Crystal, Space group, System, experiment, Theory, Remark, Result
ordered Mg0.5Zn0.5HfO3, "R3, rhombohedral", -, -, HSE06@PBE, -, computed band gap 6.36 eV
NiPtPd, "P3m1, trigonal", -, -, EAM (force field), -, min. optical phonon freq. at Γ (imag. as negative) 72.40 cm⁻¹
ordered Ga0.6Al0.4P0.8As0.2, "Cm, monoclinic", +2% [001] uniaxial strain, -, PBEsol, -, longest P–X distance (X = first-shell neighbor) 2.399 angstrom; average lateral strain -0.380 %
ordered CsCl0.25Br0.75, "Cmmm, orthorhombic", biaxially strained by -0.5% in the (001) plane, -, PBE+D4, doubtful, directionally averaged hole effective mass (harmonic mean) 1.624 m₀
NbRuNiSi2, I-4m2, -, -, LDA, -, electronic DOS in a window of about ±0.2 eV centered on the Fermi energy 0.568 states/eV per atom
InGa2Al2Sb5, R3m, -, -, PET-OMat-S (machine-learned potential), -, min. optical phonon freq. at Γ (imag. as negative) 28.02 cm⁻¹
K2Se3, Cmc21, "-3% biaxial strain in the (010) plane, other dimensions held", -, PBE, -, conduction-band effective mass 0.55 m₀
AlB5Sb6, "P-62m, hexagonal", -, -, PBE+D3, -, mean atomic volume 24.5 Å³ per atom
wurtzite MgTe, -, +0.8% [0001] uniaxial strain, -, MACE-MPA-0 (machine-learned potential), -, E_strain 0.352 meV/atom; axial stress under uniaxial loading (tensile positive) 0.411 GPa
PtCo2Nb, "P4/mmm, tetragonal", -, -, WC, -, electronic DOS in a window of about ±0.2 eV centered on the Fermi energy 0.538 states/eV per atom; average band velocity magnitude at EF 3.045 10⁵ m/s; spin polarization near the Fermi level -33.41 %; maximum local spin moment 0.459 μB
MoO3, -, "2D sheet, isotropic in-plane strain of -1.6%", -, TPSS, -, E_vac − E_CBM 6.76 eV
ZrS2, "P4_2/nmc, tetragonal", -, ZrS2 (P-3m1): band gap = 1.82 eV, HSE06@PBE, -, computed band gap 1.89 eV
rock-salt RbCl, "Fm-3m, cubic", -, "electron mass = 1.038 m_e (polaron mass, cyclotron resonance)", RPBE, -, conduction-band effective mass 0.47 m₀
WMo3Te8, Pmm2, +0.8% biaxial strain in the (010) plane, -, TASK, -, directionally averaged hole effective mass (harmonic mean) 1.198 m₀
YSc2N3, "P-3m1, trigonal", -, -, PBE, -, K0 181 GPa
MoZrN2, P63/mmc, -, -, PBE, -, electronic DOS in a window of about ±0.2 eV centered on the Fermi energy 0.273 states/eV per atom
Mg4NAsCl2, "I-4m2, tetragonal", using the Mg4NPCl2 cell parameters, -, HSE06@PBE, -, computed minimum direct band gap 2.532 eV
WSSe, -, sheet, -, HSEsol, -, computed minimum direct band gap 2.387 eV
PbCd2Se3, "I-4m2, tetragonal", -, -, HSE06, -, computed band gap 1.60 eV
Cu2Li7N3, "R-3m, rhombohedral", -, -, PBE, without LO-TO splitting, ω_max(Γ) 791 cm⁻¹
LaOs4Sb12, Im-3, at 4 GPa, -, LDA, doubtful, electronic DOS in a window of about ±0.4 eV centered on the Fermi energy 0.314 states/eV per atom
zinc-blende Si0.5Ge0.5, -, +2.25% shear deformation between [110] and [001], "Si0.5Ge0.5 (diamond-type random alloy, Fd-3m): highest zone-centre phonon = 490 cm⁻¹ (film, 300 K, Raman scattering)", AM05, without LO-TO splitting, ω_max(Γ) 416 cm⁻¹
ordered Sr1.5Ca0.5MnO3, "Cm, monoclinic", -, -, PBE+U, -, E_form -2.65 eV/atom
ZrSi2O6, "C222, orthorhombic", -, -, LAK, doubtful, directionally averaged hole effective mass (harmonic mean) 1.954 m₀
SnPbO2, "P4mm, tetragonal", -, -, rev-vdW-DF2, -, computed band gap 0.74 eV
ordered In0.5Ga0.5S0.25Se0.75, "R3m, rhombohedral", biaxially strained by +0.8% in the (0001) plane, -, PBE+D3(BJ), -, (0001) out-of-plane strain -0.599 %
corundum V2O3, R-3c, -, ordered moment = 1.2 μB (for V), PBE, -, maximum local spin moment 1.034 μB
ScBN2, "P-6m2, hexagonal", -, -, rev-vdW-DF2, -, E_form 0.21 eV/atom
GaTi6BSb, "P-6, hexagonal", -0.5% [0001] uniaxial strain, -, MACE-MPA-0 (machine-learned potential), -, mean atomic volume 16.0 Å³ per atom
ordered Hg0.25Zn0.75S0.5Se0.5, "Cm, monoclinic", -, -, r2SCAN, -, a 27.04 angstrom; unit-cell parameter b 3.972 angstrom; lattice parameter c 6.968 angstrom; crystallographic density Dx 5.678 g/cm3; mean nearest-neighbour distance 2.397 angstrom; β angle of the conventional unit cell 104.7 deg
Bi3Ga2In2F3, "R3, rhombohedral", -, -, LDA, -, E_form -0.91 eV/atom
1T-HfSe2, P-3m1, +1.5% biaxial strain in the (0001) plane, unstrained HfSe2 (P-3m1): band gap = 1.1 eV, r2SCAN0, -, computed band gap 1.88 eV